Simulation summary

Cl6 Rb1 Sn1 V1 [P312, trigonal] was studied in r2SCAN+U+rVV10, where its volume equals 30.9 Å³/atom. Mg3 N6 Pu1 Zr2 [C2/m, monoclinic] was studied in r²SCAN, where its volume equals 12.0 Å³/atom. Ag1 Cl6 Cu1 Sc1 [C2/c, monoclinic] was studied in r2SCAN+U, where its volume equals 23.2 Å³/atom. C26H34Br4Ru2 [P-1] was studied in r2SCAN+rVV10, where its volume equals 10.0 Å³/atom. Ba2 Se3 [C2/m, monoclinic] was studied in r2SCAN+rVV10, where its volume equals 33.6 Å³/atom. In experiments on Au1 Ca2 N1 (Cmcm), the volume is 19.89 Å³/atom (diffraction). Within r²SCAN, Au1 Ca2 N1 [R-3m, rhombohedral] is found to have a volume of 20.1 Å³/atom. Pr1 Rb3 S6 Tb2 [C2/m, monoclinic] was studied in r2SCAN+rVV10, where its volume equals 28.0 Å³/atom. Within r²SCAN, CaAu6Bi2 [P3m1] is found to have a volume of 21.4 Å³/atom. Within r²SCAN, Ag1 Ca1 Ge2 O6 [C2/c, monoclinic] is found to have a volume of 13.7 Å³/atom. In experiments on C7H7BO3 (Cc), the volume is 9.60 Å³/atom (120 K, diffraction). C7H7BO3 [Cc, monoclinic] was studied in r2SCAN+rVV10, where its volume equals 9.0 Å³/atom. Br6 Os1 Rb2 [I4/mmm, tetragonal] was studied in r2SCAN+rVV10, where its volume equals 30.8 Å³/atom. Cr4 K8 Li3 O16 [P1, triclinic] was studied in r2SCAN+U, where its volume equals 15.8 Å³/atom. Ge1 K1 S3 V1 [P21/m, monoclinic] was studied in r²SCAN, where its volume equals 22.8 Å³/atom. Ga1 Si2 Y5 [I4/mcm, tetragonal] was studied in r²SCAN, where its volume equals 24.9 Å³/atom. Ag2 F7 Tc1 [C2/c, monoclinic] was studied in r²SCAN, where its volume equals 13.8 Å³/atom. Al5 Ta4 [I4/mmm, tetragonal] was studied in r²SCAN, where its volume equals 16.3 Å³/atom. Al2 Ca2 Cu1 [Immm, orthorhombic] was studied in r²SCAN, where its volume equals 23.0 Å³/atom. C10H14Br2Ru [P-1, triclinic] was studied in r2SCAN+rVV10, where its volume equals 10.2 Å³/atom. Within r²SCAN, Ir4 Pd1 Ti5 [P4/mmm, tetragonal] is found to have a volume of 15.0 Å³/atom. Within r2SCAN+rVV10, Te2 Yb1 [P4/nmm, tetragonal] is found to have a volume of 29.0 Å³/atom. Within r²SCAN, Fe1 Os1 Zn1 [P4/nmm, tetragonal] is found to have a volume of 13.4 Å³/atom. Within r2SCAN+rVV10, B1 Br6 Tl3 [Cmc21, orthorhombic] is found to have a volume of 33.8 Å³/atom. Within r²SCAN, N1 Nb3 Zn3 [Fd-3m, cubic] is found to have a volume of 14.0 Å³/atom. Within r²SCAN, Co1 Fe1 S8 Ti4 [P-1, triclinic] is found to have a volume of 16.7 Å³/atom.